## Ba2Al2O5 in No. 123
MACE-MPA-0 (machine-learned potential) results
elastic constant C44: 82.15 GPa
Poisson's ratio (Hill average): 0.257

## Nb2Ti3Mo4 in No. 164
SevenNet-l3i5 (machine-learned potential) results
elastic constant C44: 41.34 GPa
Poisson's ratio (Hill average): 0.399
longitudinal speed of sound in a polycrystal: 5.244 km/s
transverse speed of sound in a polycrystal: 2.152 km/s
elastic Debye temperature: 283.7 K

## Ta4InSnC2 in No. 187
PET-OMAD-S (machine-learned potential) results
elastic constant C44: 91.59 GPa
Poisson's ratio (Hill average): 0.313
longitudinal speed of sound in a polycrystal: 4.503 km/s
transverse speed of sound in a polycrystal: 2.348 km/s
elastic Debye temperature: 314.9 K

## Co4Cu3 in No. 139
EAM (force field) results
elastic constant C44: 89.40 GPa
Poisson's ratio (Hill average): 0.318
longitudinal speed of sound in a polycrystal: 5.005 km/s
transverse speed of sound in a polycrystal: 2.585 km/s
elastic Debye temperature: 382.3 K

## Al6NP4As in No. 156
MACE-MPA-0 (machine-learned potential) results
elastic constant C44: 34.39 GPa
Poisson's ratio (Hill average): 0.327
Vickers hardness (empirical estimate): 5.550 GPa
longitudinal speed of sound in a polycrystal: 7.323 km/s
transverse speed of sound in a polycrystal: 3.716 km/s
elastic Debye temperature: 460.9 K

## Hf4Mn in I4/m
MACE-MPA-0 (machine-learned potential) results
elastic constant C44: 40.70 GPa
Poisson's ratio (Hill average): 0.352
longitudinal speed of sound in a polycrystal: 3.673 km/s
transverse speed of sound in a polycrystal: 1.757 km/s
elastic Debye temperature: 218.6 K

## WTa2Si2C5 in No. 160
PET-OMAD-S (machine-learned potential) results
elastic constant C44: 44.18 GPa
Poisson's ratio (Hill average): 0.345
longitudinal speed of sound in a polycrystal: 5.937 km/s
transverse speed of sound in a polycrystal: 2.884 km/s
elastic Debye temperature: 418.2 K

## IrAg6 in No. 139
PET-OMat-S (machine-learned potential) results
elastic constant C44: 39.00 GPa
Poisson's ratio (Hill average): 0.374
longitudinal speed of sound in a polycrystal: 3.570 km/s
transverse speed of sound in a polycrystal: 1.601 km/s
elastic Debye temperature: 208.4 K

## TiTaMoCo in F-43m
HSE06 results
elastic constant C44: 86.68 GPa
Poisson's ratio (Hill average): 0.283
longitudinal speed of sound in a polycrystal: 5.787 km/s
transverse speed of sound in a polycrystal: 3.184 km/s
elastic Debye temperature: 431.1 K

## TiMoN2 in No. 123
MACE-MPA-0 (machine-learned potential) results
elastic constant C44: 38.73 GPa
Poisson's ratio (Hill average): 0.370
longitudinal speed of sound in a polycrystal: 7.282 km/s
transverse speed of sound in a polycrystal: 3.307 km/s
elastic Debye temperature: 518.9 K

## Mn3NiSi4 in No. 146
SevenNet-0 (machine-learned potential) results
elastic constant C44: 64.97 GPa
Poisson's ratio (Hill average): 0.325
longitudinal speed of sound in a polycrystal: 6.591 km/s
transverse speed of sound in a polycrystal: 3.360 km/s
elastic Debye temperature: 497.5 K

## NaCd2AlTe4 in No. 121
MACE-MPA-0+D3(BJ) (machine-learned potential) results
remark: doubtful: it relaxed to a cell whose proportions differ from the given one's by over 8%
elastic constant C44: 13.27 GPa
Poisson's ratio (Hill average): 0.372
longitudinal speed of sound in a polycrystal: 2.510 km/s
transverse speed of sound in a polycrystal: 1.134 km/s
elastic Debye temperature: 117.7 K

## Zr3Co2Cu3 in No. 189
MACE-MPA-0 (machine-learned potential) results
elastic constant C44: 52.75 GPa
Poisson's ratio (Hill average): 0.336
longitudinal speed of sound in a polycrystal: 5.139 km/s
transverse speed of sound in a polycrystal: 2.554 km/s
elastic Debye temperature: 338.7 K

## AgCdSbS4 in No. 82
PET-OMat-S+D3(BJ) (machine-learned potential) results
elastic constant C44: 16.96 GPa
Poisson's ratio (Hill average): 0.348
longitudinal speed of sound in a polycrystal: 2.868 km/s
transverse speed of sound in a polycrystal: 1.385 km/s
elastic Debye temperature: 157.4 K

## SrCdW2O8 in I-4
PET-MAD-S 1.6 (machine-learned potential) results
elastic constant C44: 20.86 GPa
Poisson's ratio (Hill average): 0.361
longitudinal speed of sound in a polycrystal: 4.218 km/s
transverse speed of sound in a polycrystal: 1.969 km/s
elastic Debye temperature: 277.2 K

## Sc2S2Se in No. 160
PET-OMAD-S+D3(BJ) (machine-learned potential) results
elastic constant C44: 19.98 GPa
Poisson's ratio (Hill average): 0.234

## V2GaGe in No. 194
PET-OMAD-S (machine-learned potential) results
elastic constant C44: 131.1 GPa
Poisson's ratio (Hill average): 0.276

## Hf2Ir2Co2ZnIn in No. 115
PET-OMat-S (machine-learned potential) results
elastic constant C44: 93.51 GPa
Poisson's ratio (Hill average): 0.343
longitudinal speed of sound in a polycrystal: 4.315 km/s
transverse speed of sound in a polycrystal: 2.112 km/s
elastic Debye temperature: 282.6 K

## LiLaS2 in No. 166
MACE-MPA-0+D3(BJ) (machine-learned potential) results
elastic constant C44: 23.77 GPa
Poisson's ratio (Hill average): 0.279
longitudinal speed of sound in a polycrystal: 4.426 km/s
transverse speed of sound in a polycrystal: 2.451 km/s
elastic Debye temperature: 290.4 K

## MgCd5ZnTe7 in No. 160
PET-OMAD-S (machine-learned potential) results
elastic constant C44: 11.48 GPa
Poisson's ratio (Hill average): 0.348
longitudinal speed of sound in a polycrystal: 3.249 km/s
transverse speed of sound in a polycrystal: 1.569 km/s
elastic Debye temperature: 163.3 K

## FeNiAl2 in P4/mmm
SevenNet-0 (machine-learned potential) results
elastic constant C44: 104.7 GPa
Poisson's ratio (Hill average): 0.348
longitudinal speed of sound in a polycrystal: 7.343 km/s
transverse speed of sound in a polycrystal: 3.546 km/s
elastic Debye temperature: 520.4 K

## BaCu2Si in No. 194
PET-OMAD-S (machine-learned potential) results
elastic constant C44: 9.53 GPa
Poisson's ratio (Hill average): 0.306
longitudinal speed of sound in a polycrystal: 3.879 km/s
transverse speed of sound in a polycrystal: 2.050 km/s
elastic Debye temperature: 248.1 K

## niobium phosphide in No. 109
r2SCAN results
elastic constant C44: 108.7 GPa
Poisson's ratio (Hill average): 0.256
longitudinal speed of sound in a polycrystal: 7.334 km/s
transverse speed of sound in a polycrystal: 4.202 km/s
elastic Debye temperature: 552.3 K
experiment: C44 = 109 GPa (tetragonal non-centrosymmetric, single crystal, 77 K, ultrasound pulse-echo)

## MgSnCl6 in No. 149
MACE-MPA-0 (machine-learned potential) results
elastic constant C44: 15.29 GPa
Poisson's ratio (Hill average): 0.265
longitudinal speed of sound in a polycrystal: 4.037 km/s
transverse speed of sound in a polycrystal: 2.281 km/s
elastic Debye temperature: 260.8 K